{"formula": "PbSi3CGe3", "sg": "P3m1, no. 156", "xc": "DFT-r2SCAN", "volume [Å^3/atom]": 21}
{"formula": "CoPd3Ni3", "sg": "R3m, no. 160", "xc": "SevenNet-0 (machine-learned potential)", "volume [Å^3/atom]": 13}
{"formula": "MgCd5Se3Te3", "sg": "Pm, no. 6", "xc": "DFT-r2SCAN", "volume [Å^3/atom]": 32}
{"formula": "C10H9N3", "sg": "P-1, no. 2", "xc": "r2SCAN+D3(BJ)", "volume [Å^3/atom]": 10, "experimental value": "volume 10.40 Å³/atom (200 K, diffraction)"}
{"formula": "Ru4NiAl3", "sg": "P4/mmm, no. 123", "xc": "DFT-PBEsol", "volume [Å^3/atom]": 13}
{"formula": "KPbCoH6", "sg": "Cm, no. 8", "xc": "MACE-MPA-0 (machine-learned potential)", "volume [Å^3/atom]": 13}
{"formula": "UAg2Si2", "sg": "I4/mmm, no. 139", "xc": "MACE-MPA-0 (machine-learned potential)", "volume [Å^3/atom]": 18}
{"formula": "Ca2Cu3PdGe2P2", "sg": "C2, no. 5", "case": "+2.4% equibiaxial strain in (001)", "xc": "DFT-r2SCAN", "volume [Å^3/atom]": 17}
{"formula": "Ba3As2Sb", "sg": "P-62m, no. 189", "case": "-1.2% equibiaxial strain in (10-10)", "xc": "DFT-r2SCAN", "volume [Å^3/atom]": 38}
{"formula": "TlInCuCl2Br2", "sg": "Cmcm, no. 63", "xc": "PET-MAD-S 1.6 (machine-learned potential)", "volume [Å^3/atom]": 27}
{"formula": "RhPtAl2", "sg": "P4/mmm, no. 123", "xc": "vdW-DF", "volume [Å^3/atom]": 15}
{"formula": "Pb2TaO4", "sg": "I4/mmm", "xc": "DFT-PBEsol", "volume [Å^3/atom]": 15}
{"formula": "Ti4TaAl5", "sg": "P4/mmm", "xc": "PET-OMat-S (machine-learned potential)", "volume [Å^3/atom]": 16}
{"formula": "Ag2CaSiS4", "sg": "Pmn21, no. 31", "xc": "DFT-r2SCAN", "volume [Å^3/atom]": 23}
{"formula": "Zr2HgAl", "sg": "P4/mmm, no. 123", "xc": "DFT-r2SCAN", "volume [Å^3/atom]": 20}
{"formula": "CrIr5", "sg": "Cmmm, no. 65", "case": "two-up, one-down spin sequence", "xc": "DFT-PBEsol", "volume [Å^3/atom]": 14}
{"formula": "LiCd2GaTe4", "sg": "I-4, no. 82", "xc": "MACE-MPA-0 (machine-learned potential)", "volume [Å^3/atom]": 34}
{"formula": "HfGeSe4", "sg": "I41/a, no. 88", "xc": "DFT-PBEsol", "volume [Å^3/atom]": 22}
{"formula": "TiAlO3", "sg": "Pnma, no. 62", "xc": "DFT-r2SCAN", "volume [Å^3/atom]": 9}
{"formula": "C8H8OSe2", "sg": "P-1, no. 2", "xc": "r2SCAN+rVV10", "volume [Å^3/atom]": 11}
{"formula": "Ti2HfMoSe8", "sg": "Cm", "xc": "rVV10", "volume [Å^3/atom]": 23}
{"formula": "Cs4RbKAs2", "sg": "P-6m2, no. 187", "xc": "DFT (LDA)", "volume [Å^3/atom]": 39}
{"formula": "palmierite-type Ba3V2O8", "xc": "DFT-PBEsol", "volume [Å^3/atom]": 15, "experimental value": "volume 15.79 Å³/atom (diffraction)"}
{"formula": "Cu3Au-type Pt3Sn", "case": "+1% strain applied along the [111] axis", "xc": "DFT-HSE06", "volume [Å^3/atom]": 16, "experimental value": "unstrained Pt3Sn (Pm-3m): volume 16.00 Å³/atom (diffraction)"}